Computed values

Compound, Symmetry, Case, Method, Remark, Result, experimental value
trigonal Cd2BiBr, "P3m1, #156", -, PBE+D3(BJ), -, density of states within about 0.2 eV of the Fermi level 0.191 states/eV per atom; mean Fermi velocity 4.400 10⁵ m/s, -
BaSrHfTiO6, Pmmm, -, GGA-PBE, -, formation energy -3.22 eV/atom, -
infinite-layer CaCoO2, "P4/mmm, #123", [100] axis strained uniaxially by +1.6%, GGA-PBE, -, "density of states at the Fermi level 0.776 states/eV per atom; mean Fermi velocity 2.750 10⁵ m/s; spin polarisation near the Fermi level -77.19 %; largest spin moment on one atom 1.809 μB; energy relative to the unstrained cell 1.519 meV/atom; uniaxial stress, positive in tension 2.606 GPa", -
orthorhombic HfPtSi, "Pnma, #62", -, GGA-PBE, doubtful: it includes the strain energy of another functional's geometry, formation energy -1.12 eV/atom, -
SnSe, Cmcm, -1.5% uniaxial strain along [100], r²SCAN, -, mean electron effective mass 0.22 m_e, -
rhombohedral CdHgSeTe, "R3m, #160", in the unit cell of MgHgSeTe, GGA-PBEsol, -, mean distance to the nearest neighbour 2.691 Å; mean distance from the Cd site to its 4 nearest neighbours 2.733 Å, -
Na4CuPdF8, P-1, "+2.4% biaxial strain in the (001) plane, other dimensions held", GGA-PBEsol, -, net magnetic moment 0.07 μB/atom, -
4H-carborundum, -, "initial structure: P63mc, variant 1", GGA-PBEsol, -, volume 10.3 Å³/atom, SiC (R3m): volume 10.36 Å³/atom (diffraction)
hexagonal barium tin oxide, "P6_3/mmc, #194", -, PET-OMat-S (machine-learned potential), -, volume 15.3 Å³/atom, BaSnO3 (Pm-3m): volume 13.87 Å³/atom (diffraction)
cubic lithium hydride, "Fm-3m, #225", -, GGA-PBEsol, -, lattice constant a 3.973 Å; density 0.842 g/cm³; mean distance to the nearest neighbour 1.986 Å; shortest distance from Li to its first shell of neighbours 1.986 Å; longest distance from Li to its first shell of neighbours 1.986 Å, "a = 4.063 Å (rock-salt, single crystal, 298 K, tritide, 7LiT isotopic composition, x-ray diffraction), density 0.775 g/cm³ (298 K, X-ray lattice constant)"
monoclinic Ba3Ti3O8, "C2/m, #12", [100] axis strained uniaxially by +2%, GGA-PBE, -, "density of states within about 0.4 eV of the Fermi level 0.307 states/eV per atom; spin polarisation near the Fermi level 45.22 %; largest spin moment on one atom 0.514 μB; energy relative to the unstrained cell 3.081 meV/atom; uniaxial stress, positive in tension 3.473 GPa", -
monoclinic EuCa9Zn5As10, "Cm, #8", -, PBE+U, -, lattice constant a 21.26 Å; lattice constant b 4.231 Å; lattice constant c 14.19 Å; β of the conventional cell 109.9 °, -